Computed values

| crystal | space group | system | method | remark | result | expt. |
|---|---|---|---|---|---|---|
| ordered W<sub>3</sub>Ga<sub>0.5</sub>Al<sub>0.5</sub> | Pm-3 | - | LDA | doubtful: it includes the strain energy of another functional's geometry | formation energy -0.05 eV/atom | - |
| InF3 | Pm-3m | -3.6% biaxial strain in the (001) plane | r2SCAN | - | volume 16.7 Å³/atom | unstrained InF3 (R-3c): volume = 15.19 Å³/atom (diffraction) |
| La4ZnAs4O | P-43m | -3% biaxial strain in the (001) plane | r2SCAN+rVV10 | doubtful: so small a gap may close between the k-points | calculated band gap 0.05 eV | - |
| AgAl | Pmmn | +2.4% biaxial strain in the (010) plane | PBE | - | lowest optical phonon at the zone centre (negative if imaginary) 93.12 cm⁻¹ | - |
| tungsten disulphide | - | freestanding sheet | PBEsol | - | mean distance to the nearest neighbour 2.408 Å; height between the outermost atoms 3.481 Å; lattice constant a 3.151 Å; lattice constant b 5.658 Å; mean distance from the S site to its 3 nearest neighbours 2.432 Å | - |
| ordered CdS<sub>0.6</sub>Se<sub>0.4</sub> | R3m | - | revTPSS | - | calculated smallest direct gap 0.863 eV | - |
| silicon carbide | Imm2 | - | RPBE | - | density of states within about 0.2 eV of the Fermi level 0.130 states/eV per atom | - |
| Ga<sub>2</sub>H<sub>3</sub>P<sub>3</sub>O<sub>9</sub> | P6<sub>3</sub>/m | on the lattice of Sc2H3P3O9 | PBE | - | electron effective mass 0.67 m_e | - |
| YInTe2Cl2 | - | sheet | revPBE | - | electron effective mass 0.80 m_e | - |
| Sr2MnO4 | I4/mmm | -2% uniaxial strain along [110] | PBEsol | - | largest spin moment on one atom 2.508 μB; energy relative to the unstrained cell 3.946 meV/atom; uniaxial stress, positive in tension -4.943 GPa | unstrained Sr2MnO4 (K2NiF4 type, I4/mmm): ordered moment = 2.42 μB (for Mn, along c, neutron diffraction) |
| Li<sub>9</sub>P<sub>2</sub>N | R-3m | +1.5% biaxial strain in the (10-10) plane | PBEsol | - | calculated band gap 0.93 eV | - |
| 2H-Si<sub>0.5</sub>Ge<sub>0.5</sub> | - | - | PBEsol | - | formation energy 0.03 eV/atom | - |
| iron monoantimonide | Cmcm | -0.5% biaxial strain in the (001) plane | PBEsol | - | density of states within about 0.4 eV of the Fermi level 0.835 states/eV per atom; largest spin moment on one atom 1.411 μB; energy relative to the unstrained cell 0.607 meV/atom; mean in-plane stress, positive in tension -1.126 GPa | - |
| calcium aluminum tin oxide (CaAl<sub>2</sub>SnO<sub>6</sub>) | R32 | - | r2SCAN | - | volume 10.0 Å³/atom | - |
| orthorhombic tridymite (silicon dioxide) | C222<sub>1</sub> | -1% uniaxial strain along [100] | PBE | - | longest distance from Si to its first shell of neighbours 1.627 Å | - |
| intermetallic TiMo | Cmmm | at 4 GPa | LDA | - | volume 14.8 Å³/atom | - |
| GeSe | - | sheet, +3% uniaxial strain along a shortest lattice vector, other dimensions held | PBEsol | - | energy relative to the unstrained cell 5.799 meV/atom; uniaxial stress, positive in tension 1.629 N/m | - |
| MnFe2Pt9 | P4/mmm | - | PET-OMat-S (machine-learned potential) | - | volume 15.0 Å³/atom | - |
| ordered In<sub>0.5</sub>Ga<sub>0.5</sub>N | P3m1 | - | LDA | - | elastic constant C33 327.8 GPa; elastic constant C44 62.42 GPa; Poisson's ratio (Hill average) 0.302; Vickers hardness (empirical estimate) 11.25 GPa; longitudinal speed of sound in a polycrystal 6.271 km/s; transverse speed of sound in a polycrystal 3.340 km/s | - |
| intermetallic LuAlSn | Imma | - | revPBE | - | formation energy -0.28 eV/atom | - |
| AlBSb2 | P3m1 | - | WC | doubtful: it includes the strain energy of another functional's geometry | formation energy 0.32 eV/atom | - |
| hexagonal iron germanide | P6/mmm | spins alternating (0001) planes | PBE | doubtful: it includes the strain energy of another functional's geometry | energy relative to the ferromagnetic start -9.51 meV per Fe atom | - |
| V<sub>8</sub>CN | P4/mmm | - | r2SCAN | - | density of states within about 0.2 eV of the Fermi level 1.198 states/eV per atom | - |
| barium lead hafnium oxide (BaPbHf<sub>2</sub>O<sub>6</sub>) | Pmm2 | - | MACE-MPA-0 (machine-learned potential) | - | lowest optical phonon at the zone centre (negative if imaginary) 28.65 cm⁻¹ | - |
| intermetallic MnFe<sub>2</sub>Co<sub>4</sub>Ni<sub>5</sub> | Pmmm | at 8 GPa | r2SCAN+rVV10 | doubtful | volume 10.5 Å³/atom | - |
| zinc indium gallium oxide (Zn<sub>3</sub>InGaO<sub>6</sub>) | R3m | +2% uniaxial strain along [0001] | PBE | - | lattice constant a 3.320 Å; lattice constant c 42.89 Å; density 5.801 g/cm³; mean distance to the nearest neighbour 2.016 Å; shortest distance from O to its first shell of neighbours 1.917 Å; longest distance from O to its first shell of neighbours 2.222 Å | - |
| ordered Mg<sub>0.25</sub>Zn<sub>0.75</sub>O | Cm | +1% uniaxial strain along [001], other dimensions held | HSE06@PBE | - | calculated band gap 3.09 eV | Mg0.25Zn0.75O (alloy, P63mc): band gap = 3.83 eV (film, optical absorption) |
| ordered CoSi<sub>0.5</sub>Ge<sub>0.5</sub> | Pmc2<sub>1</sub> | -0.8% uniaxial strain along [100] | PBE | - | longest distance from Ge to its first shell of neighbours 2.678 Å; mean transverse strain 0.257 % | - |
| scandium cobalt germanide (Sc<sub>3</sub>Co<sub>2</sub>Ge<sub>3</sub>) | Cmcm | -1% biaxial strain in the (001) plane | MACE-MPA-0 (machine-learned potential) | - | volume 16.2 Å³/atom | unstrained Sc3Co2Ge3 (Cmcm): volume = 16.76 Å³/atom (diffraction) |
| In2O3 | P3121 | +0.5% biaxial strain in the (11-20) plane | MACE-MPA-0 (machine-learned potential) | - | volume 12.8 Å³/atom | unstrained In2O3 (R-3c): volume = 12.61 Å³/atom (diffraction) |
| ordered Hf<sub>0.25</sub>Zr<sub>0.5</sub>Ti<sub>0.25</sub>O<sub>2</sub> | P-42m | - | PBE | - | calculated smallest direct gap 3.329 eV | - |
| CoPtNi2 | R-3m | - | PBE | - | magnetic moment 0.82 μB/atom | - |